| Compound | Symmetry | System | Functional | Remark | Result | experiment |
|---|---|---|---|---|---|---|
| Al2Ga2In3P7 | R3m | +2.4% equibiaxial strain in (10-10) | GFN1-xTB (tight binding) | - | mean atomic volume 24 Å³/atom | - |
| PbCdSTe | R3m | - | PBE | - | formation energy per atom -0.4 eV atom⁻¹ | - |
| NaCl-type GaAs | - | - | PBE | - | bulk modulus 71 GPa | GaAs (phase not stated): bulk modulus = 75.5 GPa (298 K, cubic, from single-crystal elastic constants) |
| Co3Mn | P4/mmm | -2% equibiaxial strain in (001) | MEAM (force field) | - | energy relative to the unstrained structure 1.388 meV per atom; ⟨σ_∥⟩ (tension positive) -0.638 GPa | - |
| Co3Pt2Pd3 | P4mm | - | PBEsol | - | magnetic moment per atom 0.9 Bohr magnetons per atom | - |
| LiYF4 | R-3m | - | PET-MAD-S 1.6 (machine-learned potential) | - | mean atomic volume 13 Å³/atom | LiYF4 (I41/a): volume = 11.93 Å³/atom (diffraction) |
| In | I4/mmm | - | LDA | - | average DOS within approximately ±0.2 eV of the Fermi level 0.479 states/eV per atom; average v_F 14.18 10⁵ m/s; stiffness matrix element C11 45.29 GPa; stiffness matrix element C12 51.87 GPa; stiffness matrix element C13 46.55 GPa; stiffness matrix element C33 47.28 GPa | C11 = 44.5 GPa (single crystal, 293 K), C12 = 40.56 GPa (bct, single crystal, 77 K), C13 = 41.51 GPa (bct, single crystal, 300 K), C33 = 44.4 GPa (single crystal, 293 K) |
| InSbSe2Te | - | freestanding sheet | optB86b-vdW | - | calculated minimum direct band gap 1.135 eV | - |
| ZrNCl | - | freestanding sheet | WC | - | valence band maximum below the vacuum level 6.3 eV | - |
| cubic CsMnF3 | Pm-3m | - | PBEsol | - | formation energy per atom -2.6 eV atom⁻¹ | - |
| AlScY2N4 | R-3m | - | r²SCAN | - | calculated minimum direct band gap 1.707 eV | - |
| SiGe | C2/c | - | HSE06@PBE | - | calculated minimum direct band gap 1.204 eV | - |
| Al2GaB2N5 | R3m | -3.6% uniaxial deformation along [0001] | optB88-vdW | - | calculated bandgap 3.3 eV | - |
| Bi2Mg2Ba | P-3m1 | - | PET-OMat-S (machine-learned potential) | - | mean atomic volume 35 Å³/atom | volume = 33.63 Å³/atom (diffraction) |
| PbSe | - | freestanding sheet | HSE06@PBE | - | valence band maximum below the vacuum level 4.6 eV | - |
| GaB5N6 | P-62m | -2.4% equibiaxial strain in (11-20) | rev-vdW-DF2 | - | mean atomic volume 9 Å³/atom | - |
| C40 TaGe2 | - | -3% equibiaxial strain in (10-10) | PET-MAD-S 1.6 (machine-learned potential) | - | energy relative to the unstrained structure 34.66 meV per atom; ⟨σ_∥⟩ (tension positive) -12.41 GPa | - |
| t-ZrO2 | - | +2% uniaxial deformation along [110] | GW (G0W0 from PBE) | - | calculated bandgap 5.3 eV | unstrained ZrO2 (tetragonal, P42/nmc): band gap = 5.8 eV |
| Sb | Pm-3m | at 1 GPa | LDA | - | average DOS within approximately ±0.2 eV of the Fermi level 0.464 states/eV per atom; average v_F 16.39 10⁵ m/s | - |
| SnSi3C4 | P-43m | -0.8% uniaxial deformation along [111] | PBE | - | m_e* 0.57 m_e | - |
| 27R-SiC | R3m | -2.4% uniaxial strain along [1-100], other dimensions held | PBEsol | - | reciprocal of the direction-averaged inverse hole effective mass 0.679 m_e; energy relative to the unstrained structure 9.578 meV per atom; uniaxial normal stress (compression negative) -12.45 GPa | unstrained SiC (α, P63mc): hole mass = 1 m_e (weighted average) |
| ZrHf5N6 | P2/m | - | PBE | - | average DOS within approximately ±0.4 eV of the Fermi level 0.292 states/eV per atom | - |
| LaLuY2O6 | Pm | -1% uniaxial strain along [010] | PBEsol | doubtful | m_e* 1.12 m_e | - |
| CdI2 | - | sheet | PBEsol | - | lowest optical phonon frequency at Γ (imaginary shown as negative) 29.77 1/cm | - |